Calculated properties

vdW-DF run on Sr2AgAuO4 (C2/m) finished: computed band gap = 1.18 eV
WC run on TaAl5 (Amm2) finished: density of states within about 0.2 eV of the Fermi level = 0.365 states/eV per atom
r2SCAN run on LiSnBr₃ (P2₁/m), +3.38% shear strain between [100] and [010] finished: lowest optical phonon at the zone centre (negative if imaginary) = 26.25 cm⁻¹, mean electronic relative permittivity = 3.850, long-wavelength refractive index (mean over directions) = 1.962
MACE-MPA-0 (machine-learned potential) run on MoAlGe (P3₂12) (remark: without LO-TO splitting) finished: highest zone-center phonon = 300 cm-1
SevenNet-l3i5 (machine-learned potential) run on GdYMn₂Fe₂Si₄ (C222) finished: transverse speed of sound in a polycrystal = 3.062 km/s, elastic Debye temperature = 408.2 K
r2SCAN run on SnGeSi₆ (P4̄2m) (remark: without LO-TO splitting) finished: highest zone-center phonon = 475 cm-1
LDA run on In5N2PAs2 (R3m), +0.8% biaxial strain in the (0001) plane finished: computed band gap = 0.00 eV
r2SCAN run on cubic ReO3 (Pm-3m) finished: density of states within about 0.4 eV of the Fermi level = 0.213 states/eV per atom, Drude plasma energy (mean over directions) = 5.857 eV, resistivity times mean free path, ρλ (mean over directions) = 13.00 10⁻¹⁶ Ω m² [experimental value: plasma energy = 5.5 eV]
PBEsol run on BeCd₂ZnTe₄ (R3m) finished: volume = 29.5 Å³/atom
r2SCAN run on SrB2PtO6 (R-3), +2% biaxial strain in the (11-20) plane finished: computed smallest direct gap = 2.779 eV
r2SCAN+D3(BJ) run on AsSeBr (P21/m) finished: volume = 26.6 Å³/atom
r2SCAN run on Ca₂Cu₂SbAs (P6̄m2) (remark: without LO-TO splitting) finished: highest zone-center phonon = 238 cm-1
r2SCAN+SOC run on SnSi₆C (P3m1) finished: density of states within about 0.2 eV of the Fermi level = 0.139 states/eV per atom
HSE06 run on Ba₂CaO₃ (C2/c), +3.6% shear strain between [001] and [010] finished: computed band gap = 4.51 eV
MACE-MPA-0 (machine-learned potential) run on Ca₂Cu₂PAs (P6̄m2), -1.6% uniaxial strain along [1-100] (remark: without LO-TO splitting) finished: highest zone-center phonon = 263 cm-1
PET-OMAD-S (machine-learned potential) run on Ba₃SrZn₄In₄ (Pm) finished: transverse speed of sound in a polycrystal = 1.704 km/s, elastic Debye temperature = 187.4 K
PBEsol run on GaAl2BSb4 (Amm2) finished: bulk modulus = 60 GPa
r2SCAN run on Sc₃Rh₃FeCo₂Cd₃ (Imm2) (remark: doubtful: it relaxed to a cell whose proportions differ from the given one's by over 8%) finished: density of states within about 0.4 eV of the Fermi level = 0.572 states/eV per atom, spin polarisation near the Fermi level = -29.13 %, largest spin moment on one atom = 3.150 μB, energy of mixing from ScRhFeCd and ScRhCoCd in the F-43m structure = -8.940 meV/atom
r2SCAN+D3(BJ) run on Al₃GaP₂As₂ (Amm2), +1.6% uniaxial strain along [100], other dimensions held (remark: without LO-TO splitting) finished: highest zone-center phonon = 424 cm-1
PBEsol run on SiGe₁₃ (I4̄m2) finished: elastic constant C44 = 60.74 GPa, Poisson's ratio (Hill average) = 0.210, Vickers hardness (empirical estimate) = 7.498 GPa, longitudinal speed of sound in a polycrystal = 5.149 km/s, transverse speed of sound in a polycrystal = 3.120 km/s, elastic Debye temperature = 363.1 K
MACE-MPA-0+D3(BJ) (machine-learned potential) run on Ba₄Tl₃InBi₄ (Cm) finished: formation energy = -0.56 eV/atom
r2SCAN run on Sr2Cr3As2O2 (I-4m2), -1% biaxial strain in the (001) plane finished: magnetic moment = 0.37 μB/atom
MS2 run on Ba₂Ag₂Bi₂Se₅S (Pm) (remark: doubtful: it includes the strain energy of another functional's geometry) finished: formation energy = -0.93 eV/atom
PBEsol run on PdSnS₂ (R3̄m) finished: elastic constant C13 = 78.92 GPa, elastic constant C33 = 118.5 GPa, elastic constant C44 = 44.11 GPa, Drude plasma energy (mean over directions) = 6.141 eV, Drude plasma energy (in the basal plane) = 6.122 eV, Drude plasma energy (along c) = 6.178 eV